First-principles data

HSE gives Ba<sub>2</sub>SnTiO<sub>6</sub> [P4/mmm] (starting symmetry: Pmmm) a calculated smallest direct gap of 3.373 eV.
HSE06@PBE gives Ge<sub>4</sub>S<sub>2</sub>SeTe [Pm] ((001) plane strained biaxially by +1%) a calculated smallest direct gap of 1.259 eV.
HSE06@PBE gives Pb<sub>2</sub>ZrSnO<sub>6</sub> [R3m] ([0001] axis strained uniaxially by -1.5%) a calculated smallest direct gap of 4.495 eV.
r2SCAN+D3(BJ)-ATM gives AlBN2 [Imm2] (+1.6% uniaxial strain along [010]) a calculated smallest direct gap of 3.312 eV.
LAK gives SrCaHfSnO6 [F-43m] (on the lattice of BaCaHfSnO6) a calculated smallest direct gap of 4.580 eV.
PBE+D3(BJ) predicts that Sb<sub>2</sub>PClI<sub>2</sub> [Pmc2<sub>1</sub>] has a calculated smallest direct gap of 0.699 eV.
HSE predicts that orthorhombic LaScO<sub>3</sub> ([100] axis strained uniaxially by +3%) has a calculated smallest direct gap of 5.801 eV. Experiment gives unstrained LaScO3 (Pnma) a band gap of 6.0 eV (onset of optical conductivity).
LDA predicts that GaAl<sub>4</sub>Sb<sub>5</sub> [R3m] ((0001) plane strained biaxially by -0.75%) has a calculated smallest direct gap of 0.809 eV. As measured, Al0.8Ga0.2Sb (alloy, F-43m) has a band gap of 1.49 eV (300 K, cast ingot, p-type 8.6e17 to 2.8e18 cm-3, optical).
PBE0 gives CuBiO<sub>2</sub> [P3m1] a calculated smallest direct gap of 2.933 eV.
LDA+SOC gives half-Heusler TaFeSb [F-43m] ([110] axis strained uniaxially by -3%) a calculated smallest direct gap of 1.425 eV.
GGA-PBEsol gives Na<sub>3</sub>H<sub>6</sub>TaO<sub>7</sub> [R3] ((0001) biaxial strain, ε<sub>∥</sub> = +2.4%, ε<sub>⊥</sub> = 0) a calculated smallest direct gap of 4.268 eV.
GW (G0W0@PBE) predicts that Al<sub>3</sub>PAsSb [Cm] has a calculated smallest direct gap of 1.482 eV.
LDA gives HfSnS4 [P-3m1] a calculated smallest direct gap of 1.443 eV.
B3LYP predicts that MgZnBr<sub>4</sub> [Cmmm] has a calculated smallest direct gap of 3.693 eV.
HSE06@PBE predicts that 3C-SiC [F-43m] (-0.5% biaxial strain in the (111) plane) has a calculated smallest direct gap of 5.742 eV. When unstrained SiC (cubic, F-43m) is measured, the smallest direct gap is 6.0 eV (300 K).
GGA-PBEsol gives Ga<sub>4</sub>Al<sub>4</sub>P<sub>3</sub>As<sub>5</sub> [Pm] a calculated smallest direct gap of 1.017 eV.